r²SCAN gives Al3S2 (space group #166) an E_form of -0.40 eV/atom.
non-SCC DFTB (tight binding) gives keatite (SiO2) (uniaxial strain ε = +1.5% along [001]) a volume per atom of 13.5 Å³/atom. Measurements on unstrained SiO2 (P43212) find a volume of 13.22 Å³/atom (293 K, diffraction).
HSE06+D3 predicts that TiPt2S2Se4 (space group #8) (under +4.5% shear between [100] and [010]) has an average nearest-neighbour interatomic distance of 2.413 Å, a minimum distance from S to its nearest neighbors of 2.359 Å and a distance from sulfur to the furthest atom in its first coordination sphere of 2.529 Å.
rVV10 predicts that C4H9NO4Se (space group #7) (remark: doubtful) has a CBM effective mass of 2.91 m0.
HSE predicts that KMg4As3 (space group #166) has a D_calc of 2.980 g cm⁻³, an average nearest-neighbour interatomic distance of 2.702 Å, a lattice parameter along the a axis of 4.401 Å, a c-axis length of 35.99 Å and a d_avg (As site to first-shell neighbours) of 2.722 Å.
r²SCAN+D3(BJ) gives S (space group Cmme) a volume per atom of 24.2 Å³/atom. When S (Fddd) is measured, the volume is 25.32 Å³/atom (diffraction).
TASK gives W2Mo2NbCrC6 (space group #8) a calculated VBM–CBM gap of 0.00 eV.
PET-OMat-S (machine-learned potential) gives Ca3In2As4 (space group #12) a bulk modulus B of 37 GPa.
evGW0@r²SCAN gives Cs2H2Te (space group C2/c) a calculated minimum direct band gap of 4.751 eV.
GGA-PBEsol gives Ba2IrO4 (space group #139) an E_form of -2.00 eV/atom.
PET-OMat-S (machine-learned potential) predicts that Mn2B3 (space group #194) has a bulk modulus B of 289 GPa.
PET-MAD-S 1.6 (machine-learned potential) predicts that ZrTaGaC (space group #164) has an E_form of -0.72 eV/atom.
MACE-MPA-0 (machine-learned potential) predicts that Ba2PtPdGe4 (space group #38) has an E_form of -0.64 eV/atom.
r²SCAN gives ZnTiH6 (space group R-3m) an E_form of 0.30 eV/atom.
PET-OMAD-S (machine-learned potential) gives Al3Ga3S6TeSe2 (space group #8) (+3% (001) biaxial strain) a volume per atom of 23.8 Å³/atom.
LAK predicts that Sn5S2SeTe2 (space group #107) has a volume per atom of 31.9 Å³/atom.
LDA (VWN) predicts that NiCo5Ge3 (space group #193) (pressure: 6 GPa) has a density of states within about 0.4 eV of the Fermi energy of 1.035 states/eV per atom.
GGA-PBEsol gives Sc3Fe2Au (space group #123) a lowest ω_opt(Γ) (< 0 if imaginary) of 77.18 cm-1.
GGA-PBEsol gives Ni3Tl2SeS (space group #160) a lowest ω_opt(Γ) (< 0 if imaginary) of 61.81 cm-1.
r²SCAN gives NiSi2 (space group #12) (keeping the PtSi2 lattice) a density of states within about 0.2 eV of the Fermi energy of 0.306 states/eV per atom.
HSE gives AlB2-type NbB2 (space group P6/mmm) a density of states within about 0.2 eV of the Fermi energy of 0.289 states/eV per atom, a mean Fermi velocity ⟨v_F⟩ of 9.655 10⁵ m/s, a G_H of 218.8 GPa, an aggregate Young's modulus Y (VRH) of 531.2 GPa, a c11 of 629.5 GPa and a c12 of 122.7 GPa. In experiments on NbB2 (P6/mmm), the Young's modulus is 630 GPa.
MACE-MPA-0 (machine-learned potential) predicts that Y5Ge2O12 (space group #12) (uniaxial strain ε = -3.6% along [100]) has an energy relative to the unstrained structure of 9.700 meV/atom and a uniaxial normal stress (compression negative) of -6.434 GPa.
evGW0@PBEsol gives CoAsO4 (space group C2/m) a calculated VBM–CBM gap of 3.07 eV.
HSE predicts that Al5P2AsSb2 (space group R3m) (R3m order with 21% unlike pairs) has a volume per atom of 24.3 Å³/atom.
optB88-vdW predicts that TaW3S4Se4 (space group #44) (-2.4% (010) biaxial strain) has a density of states within about 0.4 eV of the Fermi energy of 0.325 states/eV per atom.
vdW-DF2 predicts that Pt2S3 (space group R-3m) (at 3 GPa) has a density of states within about 0.2 eV of the Fermi energy of 0.237 states/eV per atom.
GGA-PBEsol gives PdGa5 (space group #140) (under +2.25% shear between [110] and [001]) a density of states within about 0.4 eV of the Fermi energy of 0.263 states/eV per atom, an energy relative to the unstrained structure of 0.887 meV/atom and a τ_shear of 0.727 GPa.
SevenNet-0 (machine-learned potential) predicts that Cr2WCo5 (space group #65) has a G_H of 58.65 GPa, an aggregate Young's modulus Y (VRH) of 160.9 GPa, a ν_VRH of 0.372, a longitudinal sound speed in the polycrystalline material of 5.231 km/s, an aggregate shear-wave velocity V_S of 2.363 km/s and a Debye temperature from elastic constants of 351.4 K.
PBEsol+D3(BJ) predicts that CaAu2Al (space group #194) (keeping the CaCu2Al lattice) has a density of states within about 0.2 eV of the Fermi energy of 0.403 states/eV per atom.
rVV10 predicts that C4O2Te4 (space group #14) (remark: doubtful) has a CBM effective mass of 1.76 m0.
r²SCAN predicts that Zr8Ru3Pd (space group P4/mmm) (on the lattice of Ti8Ru3Pd) has a density of states within about 0.4 eV of the Fermi energy of 0.610 states/eV per atom, a G_H of 105.2 GPa, an aggregate Young's modulus Y (VRH) of 283.0 GPa, a c11 of 479.1 GPa, a c12 of 234.5 GPa and a c13 of 242.7 GPa.
MN12-SX predicts that C8H14O4 (space group #1) (pressure: 1 GPa) has a calculated VBM–CBM gap of 6.87 eV.